ZrV2Ga4 (I4/mmm); HSE06; density of states N(E) averaged over approximately EF ± 0.4 eV 0.311 states/eV per atom
cubic spinel CuRh2O4; PBEsol; density of states N(E) averaged over approximately EF ± 0.4 eV 0.891 states/eV per atom; degree of spin polarisation around EF -17.20 %; highest spin magnetic moment among all atomic sites 0.217 μB; vs expt.: CuRh2O4 (I41/amd): ordered moment 0.56 μB (for Cu, reduced by quantum fluctuations, at 4 K, by neutron diffraction, on a powder)
Zr6MnPb2 (P-62m); r2SCAN; density of states N(E) averaged over approximately EF ± 0.4 eV 0.978 states/eV per atom; polycrystalline shear modulus in the Voigt-Reuss-Hill approximation 22.18 GPa; Young's modulus (Voigt–Reuss–Hill average) 62.14 GPa; c11 118.5 GPa; c12 105.1 GPa; c13 90.04 GPa
Hf3Co2Ni4Si6 (C2/m), neutral Si vacancy defect (site 1 of 3), periodic cell with 45 atoms; PBEsol; density of states N(E) averaged over approximately EF ± 0.4 eV 0.647 states/eV per atom; degree of spin polarisation around EF -1.24 %; net spin magnetization integrated over the cell 1.853 μB; highest spin magnetic moment among all atomic sites 0.337 μB